crystal & symmetry & case & theory & remark & result & measured \\
\hline
TiGeO₄ & P2₁/c & uniaxial strain ε = -4.5% along [100] & DFT (PBEsol) & - & maximum first-shell bond length around oxygen 1.957 Å; average lateral strain 1.461 % & - \\
Sr2ZrTiO6 & I4/m & +0.5% uniaxial strain along [001] & DFT (r2SCAN) & - & ΔE vs. the undeformed cell 0.281 meV per atom; applied uniaxial stress (σ > 0 for tension) 1.397 GPa & - \\
chalcopyrite MgSiN₂ & I-42d & - & SevenNet-l3i5 (machine-learned potential) & - & atomic volume 11 Å³/atom & - \\
GeSi₃O₈ & P2/m & uniaxial strain ε = -3.6% along [100] & PBE0 & - & computed minimum direct band gap 6.398 eV & - \\
GaAuTe₂ & I4/mcm & - & DFT (PBE) & - & atomic volume 25 Å³/atom & - \\
rock-salt NaH & - & biaxially strained by -2.25% in the (001) plane & PBE+D4 & without LO-TO splitting & ω_max(Γ) 601 1/cm & unstrained NaH (Fm-3m): highest zone-centre phonon = 500.3 cm⁻¹ (powder, zone-centre TO phonon) \\
WSTe & - & free-standing 2D crystal & DFT (PBE) & doubtful & conduction band minimum below the vacuum level 3.6 eV & - \\
NbAl5 & P6322 & - & PET-MAD-S 1.6 (machine-learned potential) & - & atomic volume 16 Å³/atom & - \\
BiBaLi & P-6m2 & - & PET-MAD-S 1.6 (machine-learned potential) & - & bulk modulus K 24 GPa & - \\
rutile (TiO₂) & - & biaxially strained by -1.5% in the (001) plane & DFT (PBEsol) & - & atomic volume 10 Å³/atom & unstrained TiO2 (P42/mnm): volume = 10.39 Å³/atom (diffraction) \\
GaAlIn₂S₆ & P-6m2 & - & DFT (PBEsol) & - & orientationally averaged effective hole mass (harmonic average) 0.811 m_0 & - \\
AlBNP & P-6m2 & - & PBE+D3(BJ) & - & unit-cell edge length a 3.161 Å; unit cell dimension c 6.477 Å; volumetric mass density 2.453 g/cc; average nearest-neighbor distance ⟨d_NN⟩ 1.825 Å; shortest P nearest-neighbour distance 1.825 Å; maximum first-shell bond length around phosphorus 1.825 Å & - \\
BAs & - & free-standing 2D crystal & DFT (PBE) & - & ionization energy 5.0 eV & - \\
AuLuGe & P6₃mc & - & DFT (r2SCAN) & doubtful & electronic density of states near the Fermi level (within about 0.2 eV) 0.104 states/eV per atom & - \\
In2Ga3As5 & C2 & - & r2SCAN+SOC & - & min. optical phonon freq. at Γ (imag. as negative) 73.31 1/cm & - \\
Al₄TeSe₂S & P3m1 & - & SevenNet-l3i5+D3(BJ) (machine-learned potential) & - & elastic tensor component C44 5.97 GPa & - \\
GeSi₇ & Pmm2 & +4.5% [100]/[010] shear strain & AM05 & without LO-TO splitting & ω_max(Γ) 502 1/cm & - \\
InScZrC & P-6m2 & - & DFT (PBE) & - & electronic density of states near the Fermi level (within about 0.2 eV) 0.607 states/eV per atom & - \\
AlSi₃ & P-6m2 & - & DFT (PBE) & without LO-TO splitting & ω_max(Γ) 289 1/cm & - \\
BiYSbO₄Br & I4/mmm & biaxially strained by +0.75% in the (001) plane & PET-OMat-S (machine-learned potential) & - & atomic volume 17 Å³/atom & - \\
GaSc₄YN₆ & Cmmm & biaxially strained by -0.8% in the (010) plane & PET-MAD-S 1.6 (machine-learned potential) & - & atomic volume 12 Å³/atom & - \\
BiInAu₂Co & P3m1 & - & WC & - & electronic density of states near the Fermi level (within about 0.2 eV) 1.006 states/eV per atom; spin polarization ratio near the Fermi energy -57.30 %; largest local magnetic moment (spin contribution) 1.738 μB & - \\
TiTaC₂ & R-3m & at the lattice parameters of WTiC₂ & DFT (LDA) & - & electronic density of states near the Fermi level (within about 0.2 eV) 0.278 states/eV per atom; average v_F 7.030 10⁵ m/s & - \\
Ga5AlN5P & Cm & +1% uniaxial strain along [010] & DFT (PBE) & - & unit-cell edge length a 12.24 Å; length of lattice vector b 3.351 Å; unit cell dimension c 7.907 Å; volumetric mass density 5.081 g/cc; average nearest-neighbor distance ⟨d_NN⟩ 1.992 Å; shortest N nearest-neighbour distance 1.938 Å & - \\